Simulation summary

GGA-PBEsol run on PdCuAu₃ intermetallic in Cm finished: atomic volume = 15.7 A^3/atom
PET-MAD-S 1.6+D3(BJ) (machine-learned potential) run on strontium fluorotitanate (SrTiF₆) in R-3m, (11-20) surface, 3.6 Å thick layer finished: surface energy = 0.38 J m-2
HSE run on In5Ga2PSb6 in R3m, Sn substituting for In (site 4 of 5), 6.67% Sn finished: calculated E_LUMO − E_HOMO = 0.000 eV
GGA-PBEsol run on Ti₃Pd₂ intermetallic in P4/mmm, (101) surface, 8.4 Å thick layer finished: nearest-neighbor distance averaged over all atoms = 2.643 Å, slab thickness between the outermost nuclei = 7.959 Å, separation of the closest pair of atoms = 2.510 Å
PET-OMAD-S (machine-learned potential) run on lead cadmium sulfide (PbCd₃S₄) in Cm, (010) surface, 6.3 Å thick layer finished: surface energy = 0.32 J m-2
GGA-PBEsol run on NbIr intermetallic in P2₁/m, (001) surface, 19.5 Å thick layer finished: work function φ = 4.07 eV
HSE run on LaAg6Al6 in C2/m, neutral Al vacancy (site 2 of 2), 26-atom cell finished: mean density of states in a window of roughly ±0.4 eV centred on EF = 0.281 states/eV per atom
HISS run on mercury zinc sulfide (Hg₂ZnS₃) in Cmc2₁, (100) surface, 12.1 Å thick layer (remark: doubtful: it includes the strain energy of another functional's geometry) finished: surface energy = 0.24 J m-2
HSE run on Pd2AgCu5 in I4/mmm finished: mean density of states in a window of roughly ±0.4 eV centred on EF = 0.231 states/eV per atom
HSE run on hafnium titanium platinum selenide (HfTiPt₂Se₈), sheet finished: calculated maximum gap around the Fermi energy = 1.397 eV, calculated E_LUMO − E_HOMO = 1.397 eV
SOGGA11 run on molybdenum chromium platinum nitride (Mo₂CrPtN) in P4/mmm, neutral missing Cr atom, calculated in a cell of 30 atoms finished: mean density of states in a window of roughly ±0.4 eV centred on EF = 0.978 states/eV per atom, near-EF spin polarization = 0.00 %, total spin magnetic moment of the cell = 3.839 μ_B, max. atomic spin moment ms = 1.369 μ_B
GW (G₀W₀@r2SCAN) run on Ag₂GaInMg₄S₈ in Amm2 finished: onset of the high-absorption region (α ≥ 10/μm) = 4.325 eV, optical reflectance for 589 nm light = 14.18 %, index of refraction at 589 nm = 2.208, optical extinction coefficient at a wavelength of 589 nm = 0.000, index of refraction at 193 nm = 2.636, optical extinction coefficient at a wavelength of 193 nm = 0.986
r²SCAN run on WIr2Rh in Amm2, neutral Ir vacancy (site 3 of 3), 32-atom cell finished: average outward displacement of the defect's nearest neighbors = -0.040 Å, largest displacement magnitude among host-lattice atoms = 0.080 Å
r2SCAN+D3(BJ)+SOC run on Ca₂In₂Bi₃ intermetallic in C2/m, (100) surface, 8.1 Å thick layer finished: work function φ = 3.83 eV
TM run on NiCo2Te4 in I41/amd finished: mean density of states in a window of roughly ±0.4 eV centred on EF = 0.436 states/eV per atom
GW (G₀W₀@r2SCAN) run on Ge₄S₂SeTe in R3m, neutral antisite S on the Se sublattice, calculated in a cell of 32 atoms finished: calculated maximum gap around the Fermi energy = 0.498 eV, calculated E_LUMO − E_HOMO = 0.498 eV
MS-PBEl run on CaY₂Au₃ intermetallic in P4/mmm, Pt-for-Au substitution (14-fold site), 1 of 12 replaced finished: mean density of states in a window of roughly ±0.4 eV centred on EF = 0.554 states/eV per atom
HISS run on wurtzite cadmium(II) telluride, Hg-for-Cd substitution, 1 of 18 replaced finished: calculated maximum gap around the Fermi energy = 1.824 eV, calculated E_LUMO − E_HOMO = 1.824 eV [measured: CdTe (P63mc): band gap = 1.47 eV (film, UV-Vis absorption)]
GGA-PBEsol run on yttrium copper antimonide (YCuSb₂) in P4/nmm, (100) surface, 10.6 Å thick layer finished: mean density of states in a window of roughly ±0.2 eV centred on EF = 0.332 states/eV per atom
HISS run on hafnium arsenide (HfAs) in R3m, neutral missing As atom (site 2 of 2), calculated in a cell of 28 atoms finished: mean density of states in a window of roughly ±0.4 eV centred on EF = 0.249 states/eV per atom
HSE06+D3(BJ) run on TiZr2TaSe8 in C2/m, Br substituting for Se (site 1 of 4), 1 in 16 finished: substitutional energy = -0.38 eV
GGA-PBEsol run on barium strontium platinum oxide (BaSrPtO₃) in C2/m, (100) surface, 19.4 Å thick layer finished: conduction band minimum below the vacuum level = 1.60 eV
r²SCAN run on titanium vanadium selenide (TiV₂Se₆), neutral antisite Ti on the vanadium sublattice in a sheet, calculated in a cell of 27 atoms finished: distance between the outermost atomic planes = 3.212 Å, average outward displacement of the defect's nearest neighbors = 0.023 Å, largest displacement magnitude among host-lattice atoms = 0.121 Å
PET-OMat-S (machine-learned potential) run on TaW₆ intermetallic in R-3 finished: atomic volume = 16.4 A^3/atom